NpCl4 (I41/amd): theory against experiment

Lattice constant a: calculated: PBEsol 8.187 Å | lab: 8.27 Å (tetragonal); 8.25 Å (diffraction)
Lattice constant c: calculated: PBEsol 7.504 Å | lab: 7.47 Å (tetragonal)
Density: calculated: r2SCAN 4.78 g/cm³; PBEsol 5.003 g/cm³; r2SCAN+U 4.77 g/cm³; r2SCAN+rVV10 4.92 g/cm³ | lab: 4.92 g/cm³ (ThCl4 type, body-centred tetragonal, X-ray density, X-ray diffraction); 4.96 g/cm³ (298 K); 4.95 g/cm³